DFT (r2SCAN) predicts that LaSc$_2$Ga$_3$ (space group P4/mmm, #123) (remark: without LO-TO splitting) has a highest-frequency Γ mode without LO–TO splitting of 230 cm⁻¹.

hybrid DFT (HSE06) gives MgCd$_2$S$_2$Te (space group P3m1, #156) (+4.5% isotropic strain within the (0001) plane) (remark: without LO-TO splitting) a highest-frequency Γ mode without LO–TO splitting of 296 cm⁻¹.

DFT (r2SCAN) predicts that ordered CdS$_{0.5}$Se$_{0.25}$Te$_{0.25}$ (space group R3m, #160) (-0.75% uniaxial deformation along [1$\bar{1}$00]) (remark: without LO-TO splitting) has a highest-frequency Γ mode without LO–TO splitting of 288 cm⁻¹.

hybrid DFT (HSE06) predicts that HfSnGe$_2$O$_8$ (space group Cm, #8) (remark: without LO-TO splitting) has a highest-frequency Γ mode without LO–TO splitting of 818 cm⁻¹.

MACE-MPA-0 (machine-learned potential) gives NiCu$_3$In$_2$ (space group P$\bar{3}$m1, #164) (remark: without LO-TO splitting) a highest-frequency Γ mode without LO–TO splitting of 184 cm⁻¹.

hybrid DFT (HSE06) predicts that IrPdGe$_4$ (space group P4/mmm, #123) (remark: without LO-TO splitting) has a highest-frequency Γ mode without LO–TO splitting of 217 cm⁻¹.

DFT (r2SCAN) gives In4GaAs3Sb2 (space group R3m) (+1.5% biaxial strain in the (11-20) plane) (remark: without LO-TO splitting) a highest-frequency Γ mode without LO–TO splitting of 216 cm⁻¹.

DFT-PBEsol gives AlSb (aluminium antimonide) (under +0.75% shear between [110] and [001]) (remark: without LO-TO splitting) a highest-frequency Γ mode without LO–TO splitting of 313 cm⁻¹. As measured, unstrained AlSb (F-43m) has a highest zone-centre phonon of 319 cm⁻¹ (infrared reststrahlen reflectivity).

DFT (r2SCAN) predicts that ZnInGaTe$_4$ (space group I$\bar{4}$, #82) (remark: without LO-TO splitting) has a highest-frequency Γ mode without LO–TO splitting of 217 cm⁻¹.

DFT (r2SCAN) gives AlCrH6 (space group R-3, No. 148) (remark: without LO-TO splitting) a highest-frequency Γ mode without LO–TO splitting of 2030 cm⁻¹.

r2SCAN+D3(BJ) gives As2Se3 (space group P-3m1) (at 1 GPa) (remark: without LO-TO splitting) a highest-frequency Γ mode without LO–TO splitting of 265 cm⁻¹.

DFT (r2SCAN) gives La2Ti2O7 (space group C2/m) (remark: without LO-TO splitting) a highest-frequency Γ mode without LO–TO splitting of 846 cm⁻¹.